Calculated properties

| compound | symmetry | case | theory | volume [Å³/atom] | lab value |
|---|---|---|---|---|---|
| Ge7C | Amm2 | - | DFT-LDA | 19.0 | - |
| Ca5Mg | P-6m2 | - | r2SCAN meta-GGA | 40.1 | - |
| TiMoCAs | P-6m2 | - | rVV10 | 13.6 | - |
| Bi2O2Te | I4/mmm | -0.8% biaxial strain in the (001) plane | TPSS | 20.2 | - |
| Mn2CoB2 | Cmmm | - | HSE06 hybrid DFT | 9.7 | - |
| Sr3ZnO4 | I-42m | - | DFT (PBEsol) | 16.2 | - |
| Cu3Ti | Fm-3m | - | WC | 12.4 | - |
| Ag2ZnSiS4 | I-42m | - | vdW-DF2 | 23.0 | - |
| CaO2 | Immm | - | DFT (PBEsol) | 12.6 | - |
| Ta3W2V | P4/mmm | - | DFT (PBEsol) | 16.2 | - |
| RuPt | P4/mmm | - | SCAN | 14.0 | - |
| WC-type HfS | P-6m2 | +2.4% biaxial strain in the (11-20) plane | PET-MAD-S 1.6 (machine-learned potential) | 17.6 | - |
| WTiPd4 | P4/mmm | - | PET-OMAD-S (machine-learned potential) | 14.8 | - |
| Ta3W | P4/mmm | - | r2SCAN meta-GGA | 17.4 | - |
| Sc2In2AlN5 | R-3m | at 4.5 GPa | r2SCAN meta-GGA | 11.1 | - |
| La2Sn3SiSb2 | Fmmm | - | HSE06 hybrid DFT | 26.4 | - |
| hexagonal ZnTe | P63mc | - | PET-MAD-S 1.6+D3(BJ) (machine-learned potential) | 28.0 | volume = 27.59 Å³/atom (diffraction) |
| CaLiScIn | F-43m | - | DFT (PBEsol) | 24.0 | - |
| YScCu2Ga2 | P-3m1 | at 6 GPa | DFT (PBEsol) | 16.4 | - |
| wurtzite MgSe | - | - | DFT (PBEsol) | 26.1 | - |
| Ca2AgSb | Fm-3m | - | DFT (PBEsol) | 25.6 | - |
| Co2NiSi6 | P-3m1 | - | DFT (PBEsol) | 12.6 | - |
| Al2Ga2TeSSe4 | Pm | - | PBEsol+D3(BJ) | 22.1 | - |
| In3GaAs4 | Pmm2 | - | HISS | 26.4 | - |